DFT results

In the lab, YAsO4 (I41/amd) shows a volume of 12.40 Å³/atom (diffraction). At the r²SCAN level, scheelite-type YAsO4 (space group I41/a) shows a volume of 12 Å³/atom.

As measured, KAuF6 (R-3m) has a volume of 14.83 Å³/atom (diffraction). According to r²SCAN, rhombohedral KAuF6 (potassium gold fluoride) (space group R-3) has a volume of 15 Å³/atom.

At the r2SCAN+rVV10 level, KPbBr3 (space group R-3) shows a volume of 38 Å³/atom.

As measured, K2ZrO3 (Pnma) has a volume of 18.20 Å³/atom (diffraction). At the r²SCAN level, hexagonal K2ZrO3 (potassium zirconium oxide) (space group P63/mcm) shows a volume of 15 Å³/atom.

At the r²SCAN level, monoclinic BiScO4 (bismuth scandium oxide) (space group P2/c) shows a volume of 13 Å³/atom.

Experimentally, NaInW2O8 (P2/c) has a volume of 12.27 Å³/atom (diffraction). According to r²SCAN, monoclinic NaInW2O8 (sodium indium tungsten oxide) (space group P2/c) has a volume of 12 Å³/atom.

In experiments on Pt3Sn (Pm-3m), the volume is 16.00 Å³/atom (diffraction). According to r²SCAN, L12 Pt3Sn (space group Pm-3m) has a volume of 16 Å³/atom.

According to r²SCAN, Ba2CrO5 (space group C2/m) has a volume of 18 Å³/atom.

According to r²SCAN, tetragonal intermetallic Ni3Ir5 (space group P-4m2) has a volume of 13 Å³/atom.

According to r²SCAN, rhombohedral Rb5TeCl3 (space group R3m) has a volume of 39 Å³/atom.

At the r²SCAN level, tetragonal U2RuC2 (uranium ruthenium carbide) (space group I4/mmm) shows a volume of 15 Å³/atom.

According to r²SCAN, monoclinic Ni7Sb2 (nickel antimonide) (space group C2/m) has a volume of 12 Å³/atom.